Computed values

Sb2O5 (antimony(V) oxide) in C2/c; revPBE+D3; lattice parameter a 12.772 angstrom; b-axis length 4.843 angstrom; cell length c 5.471 angstrom; β 103.77 deg; vs measured: a = 12.65, b = 4.78, c = 5.42 Å (powder, X-ray diffraction, on the paper's own axes)
V2C in Pbcn; GGA-PBEsol; lattice parameter a 4.506 angstrom; b-axis length 5.674 angstrom; cell length c 4.981 angstrom; vs measured: a = 4.57, b = 5.742, c = 5.026 Å (diffraction, on the paper's own axes)
FeAl (iron monoaluminide) in Pm-3m; vdW-DF2; lattice parameter a 2.912 angstrom; vs measured: a = 2.9 Å (B2, κ2 phase in aluminium bronze)
CsCl-type thallium(I) bromide in Pm-3m; HSE; lattice parameter a 4.033 angstrom; vs measured: a = 3.97 Å (cubic)
rock-salt europium(II) selenide in Fm-3m; LDA; lattice parameter a 5.893 angstrom; vs measured: a = 6.197 Å (NaCl type)
double perovskite strontium aluminum niobate; r2SCAN+D3; lattice parameter a 7.764 angstrom; vs measured: a = 7.779 Å (295 K, X-ray powder diffraction)
RbSn2Br5 in I4/mcm; r2SCAN+D3; lattice parameter a 8.383 angstrom; cell length c 14.723 angstrom; vs measured: a = 8.433, c = 14.735 Å (tetragonal, (NH4)Pb2Br5 type, 295 K, neutron powder diffraction)
orthorhombic iron diselenide; PBE+D3; lattice parameter a 4.745 angstrom; b-axis length 5.718 angstrom; cell length c 3.559 angstrom; vs measured: a = 4.804, b = 5.784, c = 3.586 Å (diffraction, on the paper's own axes)
cubic germanium monotelluride in Fm-3m; r2SCAN+rVV10; lattice parameter a 5.945 angstrom; vs measured: a = 6.01 Å (β, rock-salt, high-temperature phase, stable above 630-700 K)
Cd2 Sb2 Sr1 in P-3m1; r2SCANh; lattice parameter a 4.744 angstrom; cell length c 7.874 angstrom; vs measured: a = 4.709, c = 7.822 Å (diffraction)
Ba2 In1 Te5 Y1 in Cmc21; HSE; lattice parameter a 4.553 angstrom; b-axis length 20.431 angstrom; cell length c 14.294 angstrom; vs measured: a = 4.514, b = 20.087, c = 14.093 Å (153 K, diffraction, on the paper's own axes)
ZnSc2S4 thiospinel; r²SCAN; lattice parameter a 10.490 angstrom; vs measured: a = 10.481 Å (cubic spinel, powder X-ray diffraction)